First-principles data

Gd2Si0.5Ge0.5O5 (space group P21/c, No. 14), random alloy
functional: DFT (r2SCAN)
V/N: 13.3 Å^3/atom

Zn3V4P6O24 (space group P-1, No. 2)
functional: r²SCAN+U
V/N: 11.0 Å^3/atom
experimental value: volume 10.95 Å³/atom (diffraction)

Mo0.744Sn0.256S2 (space group R3m, No. 160), random alloy
functional: r²SCAN+rVV10
remark: The semilocal gap was 0.12 eV narrower at other k-points than at the end members' valleys, so the gap is too wide by about that
V/N: 19.4 Å^3/atom

Cu2BaSiSe4 (space group P3221, No. 154)
functional: DFT (r2SCAN)
V/N: 24.2 Å^3/atom